r²SCAN gives LiNbO3-type lithium tantalate (biaxially strained by -1.6% in the (10-10) plane) a minimum optical phonon frequency ω_min at the Γ point (imaginary modes negative) of 147.3 cm-1, a ⟨ε_∞⟩ of 4.659 and a direction-averaged n(0) of 2.158. When unstrained LiTaO3 (R3c) is measured, the electronic permittivity is 4.527 (single crystal, along c, 300 K, polarized infrared reflectivity) and the refractive index is 2.175 (single crystal, at 589 nm).
rev-vdW-DF2 gives trigonal YInSe3 (P3m1) a C13 of 18.81 GPa, a C33 of 40.49 GPa, a C44 of 12.05 GPa and a Poisson's ratio from the Hill-averaged bulk and shear moduli of 0.294.
HSE06 gives In2AlAs3 (Cm) (remark: doubtful: it includes the strain energy of another functional's geometry) an enthalpy of formation of -0.08 eV atom⁻¹.
r²SCAN+rVV10 predicts that L10 PtMn (remark: doubtful: the run may have ended in a false, metastable or unconverged electronic or spin state) has a mean density of states in a window of roughly ±0.4 eV centred on E_F of 0.340 states/eV per atom and a maximum local spin moment of 4.004 Bohr magnetons. As measured, PtMn (P4/mmm) has an ordered moment of 4.3 μB (for Mn, atomically ordered).
r²SCAN gives ScAlN2 (P-4m2) (at 8 GPa) (remark: without LO-TO splitting) a top zone-centre optical mode of 702 cm-1.
HSE06 predicts that tetragonal In5AlP6 (P-4m2) has a calculated E_g (direct) of 1.718 eV.
r²SCAN predicts that triclinic Zr3TiS8 (P1) has a calculated density of 3.990 g/cm^3, an average nearest-neighbour interatomic distance of 2.497 Å, a cell length a of 6.095 Å, a b of 6.319 Å, a c of 6.334 Å and a mean interatomic distance between titanium and its 7 nearest neighbouring atoms of 2.534 Å.
r²SCAN predicts that orthorhombic In3GaSbAs3 (Amm2) has an enthalpy of formation of -0.35 eV atom⁻¹.
r²SCAN gives cubic NaSrAlH6 (F-43m) a cell length a of 7.391 Å, a calculated density of 2.363 g/cm^3, an average nearest-neighbour interatomic distance of 1.929 Å, a shortest Na–neighbor distance in the first coordination shell of 2.616 Å and a distance from Na to its farthest first-shell neighbor of 2.616 Å.
HSE06 gives tetragonal tungsten digermanide (I4/mmm) a mean density of states in a window of roughly ±0.2 eV centred on E_F of 0.106 states/eV per atom.
TASK gives tetragonal MgB2GeN4 (I-42m) (-1.2% [100] uniaxial strain) a calculated band gap of 4.20 eV.
RPA@r²SCAN gives tetragonal Nb2Pb (I4/mmm) an enthalpy of formation of 0.04 eV atom⁻¹.
HSE12 predicts that γ-germanium selenide (P63mc) has a calculated band gap of 0.32 eV. Experiment gives GeSe (P63mc) an optical gap of 0.5 eV (nanostructure, doped, 295 K, synchrotron FTIR absorbance).
PBEsol gives zinc-blende SiGe (+1.2% [001] uniaxial strain) an energy difference ΔE with respect to the unstrained lattice of 1.057 meV atom⁻¹ and a tension-positive uniaxial stress of 1.317 GPa.
HSE06 gives orthorhombic Mo2AlRh (Pmm2) a calculated band gap of 0.00 eV.
r²SCAN gives rhombohedral titanium monofluoride (R-3m) (biaxially strained by -2% in the (0001) plane) a mean density of states in a window of roughly ±0.2 eV centred on E_F of 0.319 states/eV per atom and an average Fermi velocity of 1.927 10⁵ m/s.